According to GLLB-SC, a 2D form of MoO3 (under an in-plane biaxial strain of -1.5%) has a reciprocal of the direction-averaged inverse hole effective mass of 1.269 m₀.
At the DFT (PBEsol) level, tetragonal Hf2NbSr3O9 in P4/mmm (remark: doubtful: it includes the strain energy of another functional's geometry) shows a formation energy per atom of -3.21 eV per atom.
According to PET-OMat-S (machine-learned potential), tetragonal ordered Al0.5Ga0.5N in P4/mmm has a volume per atom of 9.1 Å^3/atom.
According to r2SCAN+rVV10, tetragonal MnKSb in P4/nmm has a volume per atom of 29.0 Å^3/atom. Experiment gives it a volume of 29.00 Å³/atom (diffraction).
According to PET-OMat-S (machine-learned potential), cubic CoTi in Pm-3m (-4.5% isotropic strain within the (001) plane) has a frequency of the lowest Γ-point optical mode (negative values denote imaginary frequencies) of 216.5 cm⁻¹.
According to DFT (PBEsol), orthorhombic TiSi in Cmmm (-0.8% strain applied along the [001] axis) has an a-axis lattice constant of 3.625 angstrom, a length of lattice vector b of 4.141 angstrom, a lattice constant c of 3.755 angstrom, a theoretical density of 4.476 g cm⁻³, an average distance from each atom to its closest neighbor of 2.609 angstrom and a minimum first-shell distance around Si of 2.609 angstrom. Experimentally, unstrained TiSi (orthorhombic, Pnma) has a density of 4.34 g/cm³ (printed as specific gravity).
According to MACE-MPA-0 (machine-learned potential), tetragonal NbTiO4 in I-4m2 (-0.75% strain applied along the [100] axis) has a volume per atom of 12.5 Å^3/atom.
At the SevenNet-0 (machine-learned potential) level, monoclinic ZnMg5O6 in C2/m shows a volume per atom of 9.7 Å^3/atom.
According to vdW-DF2, a sheet of As2S3 (remark: doubtful: it includes the strain energy of another functional's geometry) has a formation energy per atom of 0.02 eV per atom.
According to PET-OMat-S+D3(BJ) (machine-learned potential), orthorhombic ordered Sn0.25Ge0.75O2 in Immm (-0.8% strain applied along the [010] axis) has a volume per atom of 10.2 Å^3/atom.
According to PET-OMAD-S (machine-learned potential), rhombohedral TaAlSi2 in R3m (at 8 gigapascals) (remark: doubtful: it relaxed to a cell whose proportions differ from the given one's by over 8%) has a volume per atom of 15.8 Å^3/atom.
At the PET-OMat-S (machine-learned potential) level, CuPt-ordered Ga0.5Al0.5As shows a Voigt–Reuss–Hill shear modulus of 39.63 GPa, a Young's modulus E in the Hill approximation of 98.29 GPa, a VRH Poisson's ratio of 0.240, an empirically estimated Vickers hardness of 5.984 GPa, a longitudinal wave speed cL in a polycrystal of 5.177 km/s and a speed of sound (shear waves, polycrystal) of 3.028 km/s.